Calculations on Ge5S2Se3 (space group C2/m) with DFT-PBE yield a mean atomic volume of 21.5 A^3/atom. With GFN1-xTB (tight binding), we obtain for InGaAlP₃ (space group Cm, #8) (Cm site ordering, fraction of unlike pairs = 57%) a mean atomic volume of 23.1 A^3/atom. With GFN1-xTB (tight binding), we obtain for B₂NP (space group P3m1, #156) a mean atomic volume of 9.0 A^3/atom. With MACE-MPA-0+D3(BJ) (machine-learned potential), we obtain for Mo₂S₃Se (space group P3̄m1, #164) (+2% biaxial strain parallel to (0001)) a mean atomic volume of 18.9 A^3/atom. Calculations on Pb₂SnTiO₆ (space group P4/mmm, #123) with DFT-PBEsol yield a mean atomic volume of 12.8 A^3/atom. With SevenNet-0 (machine-learned potential), we obtain for BaZnAsF (space group P4/nmm, #129) a mean atomic volume of 22.1 A^3/atom. With PET-OMat-S (machine-learned potential), we obtain for Ag₅Pb₂O₆ (space group P3̄1m, #162) a mean atomic volume of 15.8 A^3/atom. In the lab, Ag5Pb2O6 (P-31m) shows a volume of 15.03 Å³/atom (diffraction). Calculations on Cu₂InAlO₄ (space group C2/m, #12) with PBE+U yield a mean atomic volume of 12.4 A^3/atom. With MACE-MPA-0 (machine-learned potential), we obtain for L12 Pt₃Ga (under uniaxial strain of +3% in the [001] direction) a mean atomic volume of 15.4 A^3/atom. When unstrained Pt3Ga (P4/mbm) is measured, the volume is 14.76 Å³/atom (diffraction). With DFT-r2SCAN, we obtain for Li3In (space group Fm-3m) a mean atomic volume of 18.4 A^3/atom. Calculations on strontium zirconium oxide (SrZrO₃) (space group R3m, #160) with SCAN yield a mean atomic volume of 14.2 A^3/atom. As measured, SrZrO3 (Pnma) has a volume of 13.79 Å³/atom (diffraction). With PET-OMat-S (machine-learned potential), we obtain for WSO₆ (space group P4mm, #99) (remark: doubtful: it relaxed to a cell whose proportions differ from the given one's by over 8%) a mean atomic volume of 12.3 A^3/atom. With PET-MAD-S 1.6 (machine-learned potential), we obtain for InCuH₂O₂ (space group P4̄m2, #115) a mean atomic volume of 11.0 A^3/atom. Calculations on Hf₂S₃Se (space group P3m1, #156) with DFT (LDA) yield a mean atomic volume of 21.3 A^3/atom. With DFT-PBE, we obtain for GeSi₂N₄ (space group Pm, #6) a mean atomic volume of 11.3 A^3/atom. With DFT-r2SCAN, we obtain for Al2SbAs (space group Pmn21) a mean atomic volume of 26.0 A^3/atom.